First-principles data

GaMnNi2 [Fm-3m] by DFT (PBEsol) -> bulk modulus K 181 GPa [lab value: bulk modulus 133 GPa]